First-principles data

1. Hf2PdN in R3m, No. 160: BLYP calculated Eg 0.00 eV
2. Al3InS6 in R3, No. 146: DD-PBE0 calculated Eg 3.13 eV
3. La6Al3Ga2Ge in C2: HSE03 calculated Eg 0.00 eV
4. Ag3PS4 in Pmn21: PBEsol calculated Eg 0.98 eV; vs measured: optical gap 2.43 eV (at room temperature, by diffuse reflectance)
5. SrPb3S4 in R-3m, No. 166, under uniaxial strain of +1% in the [1-100] direction, other dimensions fixed: r²SCAN+rVV10 calculated Eg 1.18 eV
6. C15b MgCu4Sn, biaxial ε∥ = +1%, (001) plane: r2SCAN calculated Eg 0.00 eV
7. As4Se3Te3 in Cm, No. 8: GLLB-SC calculated Eg 0.69 eV; vs measured: As2Se1.5Te1.5 (alloy, amorphous): optical gap 0.94 eV (optical absorption edge)
8. NaBe4P3 in R-3m, No. 166, at the lattice parameters of NaBe4As3: r²SCAN+rVV10 calculated Eg 1.13 eV
9. InGaAl2Sb2As2 in Cm, No. 8: PBEsol calculated Eg 0.18 eV
10. Rh7Al in Fm-3m: optB88-vdW calculated Eg 0.00 eV
11. tungsten monophosphide in P-6m2, No. 187: HSE06 calculated Eg 0.00 eV; vs measured: WP (B31, Pnma): band gap 0 eV (a metal, no gap)
12. Nb4AgPd in Cmmm, No. 65: rev-vdW-DF2 calculated Eg 0.00 eV
13. Sn4Se3Te in Cmmm, No. 65: HSE06 calculated Eg 0.00 eV
14. ZrPd2Sn in Fm-3m: LDA calculated Eg 0.00 eV
15. ZnAlPSe in R3m, No. 160, biaxial ε∥ = +0.8%, (0001) plane: r²SCAN0 calculated Eg 3.82 eV
16. Zr2Ni2AlSb in I-42d: GAM calculated Eg 0.55 eV
17. In3AlAs2Sb2 in P3m1, -1% uniaxial strain along [0001]: HSEsol calculated Eg 0.18 eV
18. LaPtSbO6 in P312, -0.8% biaxial strain in the (0001) plane: HSE06 calculated Eg 4.21 eV
19. Mg2CdZn2Te5 in I-4m2, No. 119: HSEsol calculated Eg 2.27 eV
20. Au2Cu2SnSb in I4mm, No. 107, biaxial ε∥ = -2%, (001) plane: r²SCAN+SOC calculated Eg 0.00 eV
21. Ga3NP2 in I-4m2, No. 119: r2SCAN calculated Eg 0.61 eV
22. Sr4As2ClBr in P2/m, No. 10: HSE06 calculated Eg 2.05 eV
23. In3Ga5P2As6 in R3m, No. 160, sheared by +1.2% between the [1-100] and [0001] axes: r²SCANh calculated Eg 0.81 eV
24. K2HSCl in P21/m, No. 11: vdW-DF3-opt1 calculated Eg 3.52 eV